Simulation summary

At the HSE06+D3(BJ) level, B2S2O9 (C2) shows a calculated energy gap of 9.26 eV.
According to HSE06 hybrid DFT, rhombohedral BiFeO3 has a calculated energy gap of 3.51 eV.
According to GGA-PBEsol, Cr3N (P6322) ((0001) in-plane biaxial strain of -1.5%) has a calculated energy gap of 0.00 eV.
According to GLLB-SC, ordered Sc0.25Al0.75N (Amm2) ((010) in-plane biaxial strain of +2%) has a calculated energy gap of 5.31 eV.
According to HSE06 hybrid DFT, Al3As2Sb (I-4m2) (under 2 GPa) has a calculated energy gap of 1.75 eV.
At the HISS level, Nb2IrCo3 (R-3m) shows a calculated energy gap of 0.00 eV.
In the lab, unstrained LiNbO3 (R3c) shows an optical gap of 3.85 eV (optical absorption). At the HSE06 hybrid DFT level, ilmenite-type LiNbO3 (R-3) (+1% (0001) biaxial strain, out-of-plane dimension fixed) shows a calculated energy gap of 5.47 eV.
At the GGA-PBEsol level, LaRuCo2 (C2/m) (remark: doubtful: it relaxed to a cell whose proportions differ from the given one's by over 8%) shows a calculated energy gap of 0.00 eV.
According to GGA-PBEsol, Ba4PTe2I (I4/mmm) has a calculated energy gap of 0.68 eV.
According to HSE06 hybrid DFT, YNi2Si2 (I4/mmm) ((110) in-plane biaxial strain of +1%) has a calculated energy gap of 0.00 eV.
At the HSE06 hybrid DFT level, Ca2AgAlS4 (I-42m) shows a calculated energy gap of 3.00 eV.
According to optB86b-vdW, RhCuAg4 (Pmmm) has a calculated energy gap of 0.00 eV.